First-principles data

CuCr2S4 (space group Fd-3m) was studied in PBEsol, where its formation energy equals -0.66 eV per atom.
B2 nickel monoaluminide (space group Pm-3m) was studied in SevenNet-0 (machine-learned potential), where its formation energy equals -0.67 eV per atom. Experimentally, NiAl (Pm-3m) has a formation enthalpy of -117.6 kJ/mol (298 K).
Within LDA, GaN (gallium nitride) (remark: doubtful: it includes the strain energy of another functional's geometry) is found to have a formation energy of -0.95 eV per atom. Measurements on GaN (P63mc) find a formation enthalpy of -130 kJ/mol, or -0.67 eV per atom (a quantity whose measured values have been debated).
Within LDA, ZnPtTi2 (space group P4mm) (remark: doubtful: it includes the strain energy of another functional's geometry) is found to have a formation energy of -0.53 eV per atom.
Cd2PCl (space group P3m1) was studied in PBEsol, where its formation energy equals -0.33 eV per atom.
Within rev-vdW-DF2, ordered MoSe0.5Te1.5 (space group P21/m) is found to have a formation energy of -0.35 eV per atom.
PbSnCs2Cl3Br3 (space group Pm) was studied in SCAN (remark: doubtful: it includes the strain energy of another functional's geometry), where its formation energy equals -1.60 eV per atom.
Within revPBE, SrCaBa2Zr4O12 (space group I4/mmm) (remark: doubtful: it includes the strain energy of another functional's geometry) is found to have a formation energy of -3.07 eV per atom.
Within PBEsol, CdMgAl3GaO8 (space group R3m) is found to have a formation energy of -2.59 eV per atom.
ordered Au2PbAsP0.5Sb0.5 (space group Cm) was studied in PBE, where its formation energy equals 0.12 eV per atom.
Within LDA, Sn2SiGeO8 (space group Immm) (remark: doubtful: it includes the strain energy of another functional's geometry) is found to have a formation energy of -2.21 eV per atom.
Within r2SCAN, 2H-zinc sulphide is found to have a formation energy of -1.00 eV per atom. Experimentally, ZnS (sphalerite, F-43m) has a formation enthalpy of -206 kJ/mol (298 K).